Simulation summary

IrSF (P3m1), sheet, 2 layers
functional: EV93
remark: doubtful
E_vac − E_VBM: 4.55 eV

orthorhombic MgGeN2 (Pna21)
functional: DSH
theoretical maximum bandgap in the neighbourhood of the Fermi energy: 4.891 eV
theoretical electronic gap between occupied and empty levels: 4.891 eV
measured: MgGeN2 (Pna21): band gap 4.28 eV (film, optical transmittance)

SiWO5 (C2/c), Sb_Si defect, 1 out of 4
functional: HISS
theoretical maximum bandgap in the neighbourhood of the Fermi energy: 3.593 eV
theoretical electronic gap between occupied and empty levels: 0.816 eV
M_tot per cell: 1 Bohr magnetons
highest spin magnetic moment among all atomic sites: 0.123 Bohr magnetons

CuSn2 (Fm-3m), (1 1 1) surface plane, slab thickness = 14.8 Å
functional: r2SCAN+SOC
γ_surf: 0.49 J/m²

Ca2ScPd3As4 (P-4m2), neutral V_As defect (site 2 of 3), 40 atoms per supercell
functional: HISS
DOS within ~0.4 eV of E_F: 0.269 states/eV per atom

BaY2O4 (Cmcm), Ac_Ba defect, 1 out of 4
functional: PET-MAD-S 1.6 (machine-learned potential)
substitution energy: -0.10 eV

VRh6Ga (P4/mmm)
functional: HSE06 hybrid DFT
DOS within ~0.4 eV of E_F: 0.509 states/eV per atom

Ta2W3Mo2 (R-3m)
functional: r2SCAN meta-GGA
volume per atom: 16.3 Å3/atom

Ni3Cu (R-3m)
functional: r2SCAN meta-GGA
remark: doubtful: it includes the strain energy of another functional's geometry
heat of formation: 0.03 eV atom⁻¹

Sc6Sb3AsSe2 (C2/m)
functional: vdW-DF-cx
remark: doubtful: it includes the strain energy of another functional's geometry
heat of formation: -1.35 eV atom⁻¹

Cs2Se, (010) thin film, thickness ≈ 10 Å, K substituted for the outermost Cs
functional: DFT (PBEsol)
E_vac − E_VBM: 3.30 eV

La2YNi (P4mm), (1 1 0) surface plane, slab thickness = 7.4 Å
functional: HSE06 hybrid DFT
vacuum work function: 2.69 eV

Si6C5Ge (Pm), neutral Si vacancy (site 1 of 6), 24-atom cell, from the pure elements
functional: r2SCAN-L
remark: doubtful: it includes the strain energy of another functional's geometry
energy of formation: 0.10 eV

Mg6CoNiO8 (P4/mmm)
functional: EV93
remark: doubtful: the moment doesn't fit the electron count, so bands are partly filled on this k-mesh
highest spin magnetic moment among all atomic sites: 2.361 Bohr magnetons

Sr3Bi2 (P-3m1), As substituting for Bi, 1 in 12
functional: HSE06 hybrid DFT
theoretical maximum bandgap in the neighbourhood of the Fermi energy: 0.747 eV
theoretical electronic gap between occupied and empty levels: 0.747 eV

CsBr3 (Pnma), (0 1 0) surface plane, slab thickness = 13.1 Å
functional: MGGAC
E_vac − E_VBM: 6.77 eV

La8SbAs4S3 (R-3m)
functional: MACE-MPA-0 (machine-learned potential)
Voigt–Reuss–Hill shear modulus: 38.75 GPa
Hill Young's modulus E_H: 97.44 GPa
C11: 116.6 GPa
C12: 36.76 GPa
C13: 48.60 GPa
C33: 100.9 GPa

In2Ga4As3Sb3 (P31m), Pb_In defect, 1 out of 6
functional: r2SCAN meta-GGA
remark: doubtful
M_tot per cell: 0.500 Bohr magnetons
highest spin magnetic moment among all atomic sites: 0.056 Bohr magnetons

MgTiFe4 (F-43m), Mn_Mg defect, 1 out of 4
functional: r2SCAN meta-GGA
remark: doubtful
substitution energy: -0.65 eV

VW (Fd-3m), (1 1 0) surface plane, slab thickness = 8.7 Å
functional: HSE06 hybrid DFT
theoretical bandgap energy: 0.00 eV

Mo2SeTe3 (P2/m), As_Se defect, 1 out of 4
functional: DFT-LDA
theoretical electronic gap between occupied and empty levels: 0.000 eV

Bi2SSeI2 (Pm)
functional: TASK
electron effective mass m*: 0.36 m0

CsCdN3O6 (R3), neutral N interstitial, 33-atom cell
functional: HSE06 hybrid DFT
theoretical maximum bandgap in the neighbourhood of the Fermi energy: 2.228 eV
theoretical electronic gap between occupied and empty levels: 1.916 eV
M_tot per cell: 1 Bohr magnetons
highest spin magnetic moment among all atomic sites: 0.228 Bohr magnetons

NbMo3Se4Te4 (P3m1), Cr_Mo defect (next to 6 Se), 1 out of 9
functional: r2SCAN+rVV10
cell parameter along the c axis: 27.07 Å
average distance from the dopant site to its 6 nearest neighbors: 2.525 Å